Computed values

monoclinic ordered Ge0.25Si0.75O2 in C2, no. 5 / hybrid DFT (HSE06) / calculated energy gap 6.74 eV
HgB2TiO6 in R-3, +0.75% biaxial strain in the (0001) plane / DFT (PBEsol) / perpendicular strain ε_⊥ along the (0001) normal -1.024 %
monoclinic ZnSr2TeO6 in C2/m, no. 12, +1.5% biaxial strain in the (001) plane / DFT (PBEsol) / unit-cell parameter a 9.848 Å / cell parameter along the b axis 5.689 Å / c-axis lattice parameter 5.664 Å / mass density 6.020 g/cm³ / avg. NN distance r_NN 2.073 Å / minimum first-shell distance around Sr 2.506 Å; vs experiment: ZnSr2TeO6 (C2/m): b = 5.62 Å (room-temperature powder XRD, on the paper's own axes)
ζ′-SnAu5, -1.5% uniaxial strain along [1-100] / DFT (LDA) / cell volume per atom 17.3 Å^3/atom; vs experiment: unstrained SnAu5 (R32): volume 17.88 Å³/atom (diffraction)